Calculated properties

DFT-LDA run on C2GeSi in P-6m2 finished: formation energy = 0.65 eV per atom
PET-OMat-S (machine-learned potential) run on full-Heusler Fe2MnSi, [111] axis strained uniaxially by +2% finished: volume = 11.0 Å³ per atom; vs observed: unstrained Fe2MnSi (Fm-3m): volume 10.92 Å³/atom (diffraction)
GGA-PBE run on AlAs4Ga4P in Cm, (001) biaxial strain, ε = +1.5% finished: electron effective mass = 0.06 electron masses
SCAN run on BiSbTe3, two-dimensional structure finished: ionization energy = 5.22 eV
optB88-vdW run on BaNiSe2 in R-3m, (0001) biaxial strain, ε = +2% finished: largest spin moment on one atom = 1.177 μB
GGA-PBEsol run on AlIn2N3 in Cmc21 finished: lattice constant a = 3.362 Å, lattice constant b = 17.63 Å, lattice constant c = 5.492 Å, density = 6.093 g/cm³, mean distance to the nearest neighbour = 1.979 Å, shortest distance from In to its first shell of neighbours = 2.129 Å
GGA-PBE run on Al3InP4 in P-43m, (001) biaxial strain, ε = -0.5% finished: hole mass (harmonic mean over directions) = 0.352 m_e
GGA-PBEsol run on Al2Cu in Immm finished: volume = 14.5 Å³ per atom; vs observed: Al2Cu (I4/mcm): volume 14.96 Å³/atom (diffraction)
GGA-PBE run on Cs2ClBr in R-3m finished: static dielectric constant = 6.4
HSE run on Ge4SSeTe2 in Pm, (010) biaxial strain, ε = -0.5% finished: calculated smallest direct gap = 0.494 eV
GGA-PBEsol run on Al3AsGa3P5 in P3m1 finished: electron effective mass = 0.31 electron masses
DFT-LDA run on B2Mo5Si in I4/mcm finished: volume = 12.2 Å³ per atom; vs observed: volume 12.46 Å³/atom (diffraction)
GGA-PBE run on KLiH2O2 in Pm, -3% biaxial strain in the (100) plane, other dimensions held finished: calculated band gap = 3.13 eV
GLLB-SC run on AgCl2Na in P-3m1, -2.25% (0001) biaxial strain, out-of-plane dimension fixed finished: hole mass (harmonic mean over directions) = 1.290 m_e
GGA-PBE run on Al6AsP5 in P3m1 finished: density = 2.546 g/cm³, mean distance to the nearest neighbour = 2.394 Å, lattice constant a = 3.911 Å, lattice constant c = 19.28 Å, mean distance from the Al site to its 4 nearest neighbours = 2.400 Å
PBE+U run on CoO4Os in C2/m finished: volume = 10.8 Å³ per atom
revPBE run on IrMoPtW in Pmm2 finished: density of states within about 0.2 eV of the Fermi level = 0.508 states/eV per atom, mean Fermi velocity = 5.308 10⁵ m/s
PBE0@PBE run on Cd2HgSe4Zn in Cm finished: calculated band gap = 1.51 eV
GGA-PBE run on Co2Ga9Sr in P6/mmm finished: formation energy = -0.32 eV per atom
MACE-MPA-0 (machine-learned potential) run on Mg2O4Si in P-3m1, [0001] axis strained uniaxially by -1% finished: volume = 10.8 Å³ per atom; vs observed: unstrained Mg2O4Si (Pnma): volume 10.37 Å³/atom (diffraction)
DFT-LDA run on Ni3PdSi4 in Pm, (001) biaxial strain, ε = +1% finished: longest distance from Si to its first shell of neighbours = 2.780 Å, strain normal to the (001) plane = -1.089 %
GGA-PBEsol run on MgPb in Pmma, +3% (001) biaxial strain, out-of-plane dimension fixed finished: calculated band gap = 0.00 eV
GGA-PBE run on Al2CoNi in Pmm2, [001] axis strained uniaxially by -0.5% finished: density of states within about 0.2 eV of the Fermi level = 0.611 states/eV per atom, mean Fermi velocity = 3.166 10⁵ m/s, energy relative to the unstrained cell = 0.161 meV/atom, uniaxial stress, positive in tension = -0.942 GPa
PBE+D3(BJ) run on Bi2Sr2Zn in Ibam finished: volume = 33.4 Å³ per atom